First-principles data

hybrid DFT (HSE06) predicts that HoBi2O4Cl (P4/mmm) has a net magnetic moment μ of 0.50 μB per atom.

rVV10 predicts that Rh4Au2Ni5 (P-1) has a net magnetic moment μ of 0.33 μB per atom.

HSEsol gives Co3N (P6322) (+0.8% biaxial strain in the (10-10) plane) a net magnetic moment μ of 1.00 μB per atom.

HSE12 gives Rh2CoNiAl4 (P4mm) a net magnetic moment μ of 0.18 μB per atom.

AM05 predicts that Bi2RuAlO6 (R-3m) (on the lattice of Bi2RuFeO6) has a net magnetic moment μ of 0.10 μB per atom.

HISS gives Mn4P3 (C2/m) a net magnetic moment μ of 1.64 μB per atom.

DFT (r2SCAN) gives Co4NiCu (P3m1) a net magnetic moment μ of 1.30 μB per atom.

r2SCAN+SOC gives Nb2MoIrO8 (Imm2) a net magnetic moment μ of 0.08 μB per atom.

HISS gives Pr2Fe2O3Se2 (I4/mmm) (-3% biaxial strain in the (001) plane) a net magnetic moment μ of 1.33 μB per atom.

DFT (r2SCAN) predicts that Pd6Co (C2/m) has a net magnetic moment μ of 0.61 μB per atom.

hybrid DFT (HSE06) gives Ag2Co2TeO6 (C2/m) a net magnetic moment μ of 0.55 μB per atom.

DFT (PBEsol) gives VCo3Ni2 (C2/m) (remark: doubtful) a net magnetic moment μ of 0.49 μB per atom.

r2SCAN+rVV10 gives Ba3Ta2CrO9 (P-3m1) (-2% uniaxial strain along [0001]) a net magnetic moment μ of 0.13 μB per atom.

DFT (r2SCAN) gives Mn3Fe2Co2 (Fmmm) (+0.8% uniaxial strain along [001]) a net magnetic moment μ of 2.88 μB per atom.

DFT (r2SCAN) predicts that GeFe2O4 (Fd-3m) has a net magnetic moment μ of 1.14 μB per atom.

MS-B86bl predicts that MnCo3Pt2Ni2 (P-4m2) (at 4 GPa) has a net magnetic moment μ of 1.40 μB per atom.

rev-vdW-DF2+SOC gives an isolated sheet of H2CoO2 (spins parallel) a net magnetic moment μ of 0.60 μB per atom.

hybrid DFT (HSE06) gives Pt2NiAgCo8 (P2/m) (-2% uniaxial strain along [010]) a net magnetic moment μ of 1.52 μB per atom.

DFT (r2SCAN) gives Ti3Co5Al2 (P4/mmm) (+2.4% biaxial strain in the (001) plane) (remark: doubtful) a net magnetic moment μ of 0.32 μB per atom.

DFT (r2SCAN) predicts that PtCoSn (C2/m) (on the lattice of PtCoGa) has a net magnetic moment μ of 0.41 μB per atom.

hybrid DFT (HSE06) predicts that CrMnO2F2 (Cmmm) has a net magnetic moment μ of 1.17 μB per atom.

DFT (PBEsol) predicts that ordered Ti0.8Zr0.2Fe (P4/mmm) (on the lattice of Hf4ZrFe5) has a net magnetic moment μ of 0.02 μB per atom.

DFT (LDA) gives inverse Heusler Mn2CoAl (F-43m) (+1.8% shear strain between [110] and [001]) (remark: doubtful) a net magnetic moment μ of 0.50 μB per atom. Measurements on unstrained Mn2CoAl (F-43m) find a saturation moment per atom of 0.515 μB (polycrystal, 5 K, SQUID VSM magnetisation).

OFR2 gives MnRh2Al4 (R-3m) a net magnetic moment μ of 0.44 μB per atom.